| compound | space group | system | theory | remark | result | expt. |
|---|---|---|---|---|---|---|
| hexagonal gallium phosphide | - | +1.5% biaxial strain in the (11-20) plane | PET-OMAD-S (machine-learned potential) | - | atomic volume 21 Å3/atom | unstrained GaP (F-43m): volume = 20.24 Å³/atom (diffraction) |
| CuGe2P3 | Imm2, orthorhombic | - | PET-OMAD-S (machine-learned potential) | - | modulus of rigidity (Hill average) 40.63 GPa; E_Hill 105.5 GPa; ν_VRH 0.298; longitudinal sound velocity vl (polycrystalline) 5.666 km/s; S-wave velocity of the polycrystalline material 3.037 km/s; Debye characteristic temperature from elastic data 378.7 K | CuGe2P3 (sphalerite, F-43m): Debye temperature = 710 K (calorimetric, high-temperature limit, approximate, from heat capacity at 180-550 K, heat flow calorimetry) |
| Cu2PdTi | Pmmn, orthorhombic | - | r2SCAN | - | theoretical VBM–CBM gap 0.0 eV | - |
| InKSe2 | P-3m1, trigonal | - | r2SCAN+D3(BJ) | - | hole eff. mass (directional harmonic avg.) 0.600 mₑ | - |
| Al2CuAgO4 | P-6m2, hexagonal | -1.2% biaxial strain in the (0001) plane | MACE-MPA-0 (machine-learned potential) | - | atomic volume 11 Å3/atom | - |
| PbSrSSe | P4/mmm, tetragonal | - | HSE06 | - | theoretical VBM–CBM gap 1.4 eV | - |
| silver tetracyanoborate | P-43m, cubic | -2% uniaxial strain along [001] | SevenNet-l3i5 (machine-learned potential) | - | energy difference ΔE with respect to the unstrained lattice 0.211 meV/atom; σ (uniaxial, tension positive) -0.174 GPa | - |
| MoHgSr2O6 | I4/m, tetragonal | - | r2SCAN+D3(BJ) | without LO-TO splitting | ω_max(Γ) 794 cm⁻¹ | - |
| AgKO2 | C2/c, monoclinic | +1.5% biaxial strain in the (001) plane, other dimensions held | PBEsol | without LO-TO splitting | ω_max(Γ) 587 cm⁻¹ | - |
| AlInCu2Se4 | I-4, tetragonal | +1.5% biaxial strain in the (001) plane, other dimensions held | PBEsol | - | theoretical VBM–CBM gap 0.2 eV | - |
| CdAgCsO2 | C2/m, monoclinic | - | CAM-B3LYP | without LO-TO splitting | ω_max(Γ) 539 cm⁻¹ | - |
| Na2ZnMgF6 | Fm-3m, cubic | - | HSE06 | - | theoretical VBM–CBM gap 7.2 eV | - |
| ordered Ga0.75Al0.25P | R3m, rhombohedral | -2.4% uniaxial strain along [0001], other dimensions held | PET-MAD-S 1.6 (machine-learned potential) | - | energy difference ΔE with respect to the unstrained lattice 6.078 meV/atom; σ (uniaxial, tension positive) -4.123 GPa | - |
| TaRbSe2 | P-6m2, hexagonal | - | PBEsol | - | hole eff. mass (directional harmonic avg.) 0.556 mₑ; modulus of rigidity (Hill average) 38.39 GPa; E_Hill 96.27 GPa; single-crystal elastic constant C11 118.7 GPa; single-crystal elastic constant C12 43.63 GPa | - |
| VY2AsO8 | I-4m2, tetragonal | - | r2SCAN | - | theoretical VBM–CBM gap 3.8 eV | - |
| FeCr2S4 | C2/m | -0.8% biaxial strain in the (001) plane | r2SCAN | - | lowest zone-center optical phonon frequency (negative if imaginary) 116.3 cm⁻¹ | - |
| BaSb2O4 | R-3m | - | optB88-vdW | without LO-TO splitting | ω_max(Γ) 693 cm⁻¹ | - |
| In2TaTi3 | P4/mmm, tetragonal | at 7.5 GPa | PBEsol | - | density of states N(E) averaged over approximately EF ± 0.2 eV 0.668 states/eV per atom | - |
| PdNa2F6 | P-3m1, trigonal | - | HSE06 | - | theoretical VBM–CBM gap 4.3 eV | - |
| Al3Pt2Nb | P4/mmm, tetragonal | - | PBEsol+DMFT | - | theoretical VBM–CBM gap 0.0 eV | - |
| Cu2ZnSnS4 | I-4 | -4.5% uniaxial strain along [001] | r2SCAN | - | energy difference ΔE with respect to the unstrained lattice 6.494 meV/atom; σ (uniaxial, tension positive) -2.214 GPa | - |
| GaCuPdIr | F-43m, cubic | at 2.5 GPa | PET-OMat-S (machine-learned potential) | without LO-TO splitting | ω_max(Γ) 212 cm⁻¹ | - |
| Ge6SeS5 | Cm, monoclinic | - | r2SCAN+rVV10 | - | atomic volume 22 Å3/atom | - |
| PdCs2H6 | Fm-3m, cubic | - | LDA | doubtful | hole eff. mass (directional harmonic avg.) 1.519 mₑ | - |